{"formula": "YCuS₂", "sg": "#12", "xc": "DFT (r2SCAN)", "volume [Å³/atom]": 20.5, "measured": "YCuS2 (Pnma): volume = 21.06 Å³/atom (diffraction)"}
{"formula": "NbSn₂S₃Se₃", "sg": "#146", "case": "at 2 GPa", "xc": "DFT (LDA)", "remark": "doubtful: the average over energy may be far from the value at the Fermi level itself, and can even change the other way", "density of states within about 0.2 eV of the Fermi level [states/eV per atom]": 0.237}
{"formula": "CoPt₂Cu", "sg": "#123", "xc": "PET-OMat-S (machine-learned potential)", "elastic constant C44 [GPa]": 96.99, "Poisson's ratio (Hill average)": 0.315, "longitudinal speed of sound in a polycrystal [km/s]": 4.325, "transverse speed of sound in a polycrystal [km/s]": 2.249, "elastic Debye temperature [K]": 313.4}
{"formula": "Ge₃Sc₂Se₃Te₃", "sg": "#160", "xc": "SCAN", "density of states within about 0.4 eV of the Fermi level [states/eV per atom]": 0.204}
{"formula": "ordered Cd₀.₁₂₅Mg₀.₈₇₅S₀.₇₅Se₀.₂₅", "sg": "#156", "xc": "HSEsol", "calculated smallest direct gap [eV]": 3.287}
{"formula": "Nb₂Pt₅Al", "sg": "#47", "xc": "DFT-PBEsol", "volume [Å³/atom]": 15.4}
{"formula": "TiVGe₂Si₂", "sg": "#22", "xc": "optB88-vdW", "density of states within about 0.2 eV of the Fermi level [states/eV per atom]": 0.430}
{"formula": "Cd₂Si", "sg": "#225", "xc": "AM05", "density of states within about 0.2 eV of the Fermi level [states/eV per atom]": 0.240, "mean Fermi velocity [10⁵ m/s]": 9.246}
{"formula": "In2Ga4TeS3Se2", "sg": "Cm", "case": "+1.5% shear strain between [010] and [001]", "xc": "PET-OMAD-S+D3(BJ) (machine-learned potential)", "energy relative to the unstrained cell [meV/atom]": 0.159, "shear stress [GPa]": 0.136}
{"formula": "PbSnS₂", "sg": "#38", "xc": "r2SCAN+rVV10", "calculated smallest direct gap [eV]": 1.125}
{"formula": "Ag2PdO2", "sg": "Immm", "case": "+1% biaxial strain in the (010) plane", "xc": "DFT-PBEsol", "lowest optical phonon at the zone centre (negative if imaginary) [cm⁻¹]": 32.71}
{"formula": "Fe4Co3Pt", "sg": "I4/mmm", "xc": "DFT-PBEsol", "volume [Å³/atom]": 11.6}
{"formula": "USb", "sg": "#194", "case": "started as wurtzite", "xc": "MS0", "net moment [μB/atom]": 1.47}
{"formula": "TiAl3-type Pd3In", "sg": "I4/mmm", "xc": "PET-OMat-S (machine-learned potential)", "volume [Å³/atom]": 16.4}
{"formula": "2H-MoTe2", "sg": "P63/mmc", "case": "+1.5% biaxial strain in the (11-20) plane", "xc": "hybrid DFT (HSE06)", "remark": "doubtful", "mean electron mass [m_e]": 0.51}
{"formula": "Nb", "sg": "Pm-3n", "xc": "OFR2", "volume [Å³/atom]": 18.1, "measured": "Nb (Im-3m): volume = 18.56 Å³/atom (diffraction)"}